Q: What does HSE06 hybrid DFT give for Nb2WMo5 (Imm2)?
A: The computed VBM–CBM gap is 0.0 eV.

Q: What does r2SCAN+D3(BJ) give for C12H4I4Te2S4 (P-1, no. 2)?
A: The computed VBM–CBM gap is 0.6 eV.

Task: estimate the HSE06 hybrid DFT result for AgYSrSe3 (Cmcm, no. 63).
Answer: computed VBM–CBM gap 2.2 eV

Task: estimate the HSE06+D3(BJ) result for ordered W0.75Mo0.25S2 (P-6m2, no. 187).
Answer: computed VBM–CBM gap 1.4 eV
Measurements on W0.75Mo0.25S2 (alloy, P63/mmc) find an optical gap of 1.9 eV (1 layer, reflectance contrast at room temperature).